{"formula": "Ba3Pb7Ge2", "sg": "C2/m, monoclinic", "xc": "PET-OMAD-S (machine-learned potential)", "isotropic shear modulus μ (Hill approximation) [GPa]": 13.25, "Young's modulus (Voigt–Reuss–Hill average) [GPa]": 34.73, "maximum phonon frequency at Γ (simulation cell) [1/cm]": 153.3, "Poisson's ratio from the Hill-averaged bulk and shear moduli": 0.311, "longitudinal sound velocity vl (polycrystalline) [km s⁻¹]": 2.329, "S-wave velocity of the polycrystalline material [km s⁻¹]": 1.220}
{"formula": "AgBiPI", "sg": "R3m, rhombohedral", "xc": "MACE-MPA-0 (machine-learned potential)", "isotropic shear modulus μ (Hill approximation) [GPa]": 3.64, "Young's modulus (Voigt–Reuss–Hill average) [GPa]": 10.32, "elastic stiffness constant C11 [GPa]": 41.85, "elastic stiffness constant C12 [GPa]": 21.47, "elastic stiffness constant C13 [GPa]": 14.13, "elastic stiffness constant C33 [GPa]": 21.19}
{"formula": "ordered Si0.375Ge0.625", "sg": "P-43m, cubic", "xc": "DFT-PBEsol", "isotropic shear modulus μ (Hill approximation) [GPa]": 54.20, "Young's modulus (Voigt–Reuss–Hill average) [GPa]": 132.1, "Poisson's ratio from the Hill-averaged bulk and shear moduli": 0.219, "Vickers hardness (empirical model) [GPa]": 8.184, "longitudinal sound velocity vl (polycrystalline) [km s⁻¹]": 5.948, "S-wave velocity of the polycrystalline material [km s⁻¹]": 3.568}
{"formula": "NbW6", "sg": "C2/m, monoclinic", "xc": "PET-OMat-S (machine-learned potential)", "isotropic shear modulus μ (Hill approximation) [GPa]": 122.1, "Young's modulus (Voigt–Reuss–Hill average) [GPa]": 319.3, "Poisson's ratio from the Hill-averaged bulk and shear moduli": 0.307, "longitudinal sound velocity vl (polycrystalline) [km s⁻¹]": 5.040, "S-wave velocity of the polycrystalline material [km s⁻¹]": 2.659, "elastic-constant Debye temperature TD [K]": 348.2}
{"formula": "ferroelectric LiTaO3", "sg": "R3c", "xc": "DFT-PBEsol", "isotropic shear modulus μ (Hill approximation) [GPa]": 88.41, "Young's modulus (Voigt–Reuss–Hill average) [GPa]": 217.3, "elastic stiffness constant C11 [GPa]": 238.7, "elastic stiffness constant C12 [GPa]": 57.86, "elastic stiffness constant C13 [GPa]": 87.14, "elastic stiffness constant C33 [GPa]": 269.5, "measured": "shear modulus = 92.02 GPa (trigonal, 298 K, Hill average of measured adiabatic single-crystal elastic constants), Young's modulus = 200 GPa (approximate value), C11 = 233.3 GPa (296 K, ultrasonic velocities), C12 = 47 GPa (trigonal, single crystal, constant electric field), C13 = 80 GPa (trigonal, single crystal, 293 K, ultrasonic), C33 = 276 GPa (298 K)"}
{"formula": "K8Se3S", "sg": "Pm-3m", "xc": "DFT-r2SCAN", "isotropic shear modulus μ (Hill approximation) [GPa]": 8.92, "Young's modulus (Voigt–Reuss–Hill average) [GPa]": 23.04, "excess enthalpy over a mechanical mixture of Fm-3m K2Se and Fm-3m K2S [meV/atom]": 2.224, "Poisson's ratio from the Hill-averaged bulk and shear moduli": 0.291, "longitudinal sound velocity vl (polycrystalline) [km s⁻¹]": 3.717, "S-wave velocity of the polycrystalline material [km s⁻¹]": 2.019}
{"formula": "3C-silicon carbide", "xc": "SevenNet-l3i5 (machine-learned potential)", "isotropic shear modulus μ (Hill approximation) [GPa]": 124.8, "Young's modulus (Voigt–Reuss–Hill average) [GPa]": 309.1, "elastic stiffness constant C11 [GPa]": 296.2, "elastic stiffness constant C12 [GPa]": 146.6, "elastic stiffness constant C44 [GPa]": 176.0, "Poisson's ratio from the Hill-averaged bulk and shear moduli": 0.238, "measured": "shear modulus = 191 GPa (β), Young's modulus = 414 GPa (polycrystal, chemically vapor deposited, fully dense), C11 = 390 GPa (cubic), C12 = 142 GPa (zinc blende (3C, beta), quoted earlier experiment), C44 = 236 GPa, Poisson's ratio = 0.17 (β)"}
{"formula": "Tl2ZnI2Cl2", "sg": "P21, monoclinic", "xc": "AM05", "isotropic shear modulus μ (Hill approximation) [GPa]": 5.19, "Young's modulus (Voigt–Reuss–Hill average) [GPa]": 13.84, "maximum phonon frequency at Γ (simulation cell) [1/cm]": 294.6, "excess enthalpy over a mechanical mixture of P21 Tl2ZnI4 and P21 Tl2ZnCl4 [meV/atom]": 5.934, "Poisson's ratio from the Hill-averaged bulk and shear moduli": 0.333, "longitudinal sound velocity vl (polycrystalline) [km s⁻¹]": 1.914}